Simulation summary

Task: estimate the r2SCAN, for the best-conducting or the mean polarisation result for TiNb3N4 [Pm-3m] (remark: above a zero of ε1 at 3.53 eV that is too damped to count).
Answer: lowest plasmon energy ħω_p (highest-conductivity or averaged polarization) 16.01 eV

Task: estimate the r2SCAN+U result for BaDy2NiO5 [No. 71].
Answer: atomic volume 13.7 Å³/atom
Measurements on it find a volume of 13.75 Å³/atom (diffraction).

Q: What does r2SCAN give for Lu3Au3Bi4 (110) [No. 220] (remark: perhaps lowered by a distortion)?
A: The surface energy σ is 0.74 J m-2.

Task: estimate the HSE06 result for Hf2ZrN4 [No. 63].
Answer: total magnetic moment per atom 0.00 Bohr magnetons per atom